Computed values

paramontroseite vanadium dioxide, shear strain of +1.8% between the [001] and [100] directions by HISS → largest on-site spin moment 0.875 μB, energy relative to the unstrained structure 0.544 meV atom⁻¹, shear stress σs 0.926 GPa
Al₄Cu₅W (space group P4/mmm), lattice fixed to that of WRu₅Al₄ by DFT-HSE06 → DOS near EF (about ±0.2 eV) 0.215 states/eV per atom
GeLiPSe (space group R3m) by DFT-HSE06 (remark: without LO-TO splitting) → highest Γ-point phonon frequency 432 cm^-1
Zr4ZnGa (space group I422) by DFT-PBEsol → DOS near EF (about ±0.2 eV) 0.824 states/eV per atom, direction-averaged Drude plasma frequency 3.010 eV, intraband plasma frequency ωp (E ∥ ab) 2.459 eV, Drude ħω_p (c-axis component) 3.884 eV, ρ × λ (directional average) 18.79 10⁻¹⁶ Ω m², basal-plane ρλ 26.55 10⁻¹⁶ Ω m²
ZrIrZnIn (space group F-43m) by DFT-r2SCAN → lattice parameter a 6.522 Å, ρ 11.10 g/cm^3, mean NN distance 2.824 Å, d_min(In–first shell) 2.824 Å, first-shell In bond distance (max.) 2.824 Å
Sn3N4 (space group Pnma), on the lattice of Zr3N4 by DFT-PBEsol (remark: without LO-TO splitting) → highest Γ-point phonon frequency 737 cm^-1
hafnium silicate (space group I4₁/amd) by SCAN+rVV10 → calculated min. direct gap 6.409 eV
Hg3SSe2 (space group Cc) by r2SCAN+D3(BJ)-ATM → formation energy from the elements -0.2 eV/atom
GeHf (space group Pnma) by PET-OMat-S (machine-learned potential) → formation energy from the elements -0.6 eV/atom
Zr2Sn3S4Se6 (space group P3m1) by BEEF-vdW → calculated VBM–CBM gap 0.4 eV
RhSi₂V₂ (space group P4/mbm), lattice fixed to that of Ti₂RhSi₂ by DFT-HSE06 → DOS near EF (about ±0.2 eV) 0.188 states/eV per atom, spin polarization P close to the Fermi level -52.67 %, largest on-site spin moment 1.530 μB
As₂Ga₅N₃ (space group R3m), -1% (10-10) biaxial strain by DFT-r2SCAN → frequency of the lowest Γ-point optical mode (negative values denote imaginary frequencies) 48.28 cm^-1
AgCo₂Zr₂ (space group Immm) by DFT-HSE06 (remark: doubtful: it relaxed to a cell whose proportions differ from the given one's by over 8%) → net spin moment 0.3 Bohr magnetons per atom
AsS₃Zn (space group C2/m) by DFT (LDA) → calculated min. direct gap 1.228 eV
CoGa₃Y₂ (space group Cm) by PET-OMat-S (machine-learned potential) → frequency of the lowest Γ-point optical mode (negative values denote imaginary frequencies) 70.46 cm^-1
wurtzite ZnO (space group P63mc), -2.4% biaxial strain in the (10-10) plane by DFT-HSE06 → atomic volume 12 Å3/atom; vs lab value: unstrained ZnO (P63mc): volume = 11.90 Å³/atom (298 K, diffraction)